Simulation summary

Sr2Ca2As2O [Cmm2], -1% equibiaxial strain in (100) by PBE0@PBE -> calculated Eg 2.64 eV
BAsO4 [I-4], constrained to the BPO4 lattice by GW (G0W0@PBE) -> calculated Eg 7.17 eV
sodium iron oxide (Na2FeO3) [Cmc21] by LDA+U -> calculated Eg 0.56 eV
magnesium zinc oxide (MgZnO2) [P3m1] by GW (G0W0@PBE) -> calculated Eg 3.41 eV [experiment: Mg0.5Zn0.5O (alloy): band gap = 4.5 eV (film)]
anti-Ruddlesden-Popper Ba4Sb2O [I4/mmm] by PBE+D3(BJ) -> calculated Eg 0.89 eV
H2CdO2 [P-3m1] by HSE06@PBE -> calculated Eg 3.22 eV [experiment: H2CdO2 (P-3m1): band gap = 4.45 eV (nanostructure, 40 nm, optical absorption)]
C15 TaV2 [Fd-3m], -0.8% uniaxial strain parallel to [111] by PBEsol -> calculated Eg 0.00 eV [experiment: unstrained TaV2 (C-15, Fd-3m): band gap = 0 eV (a metal, no gap)]
SnSSe [P63mc], -0.75% equibiaxial strain in (0001) by LDA -> calculated Eg 0.41 eV [experiment: SnSSe (alloy, P-3m1): band gap = 1.59 eV (nanostructure, diffuse reflectance)]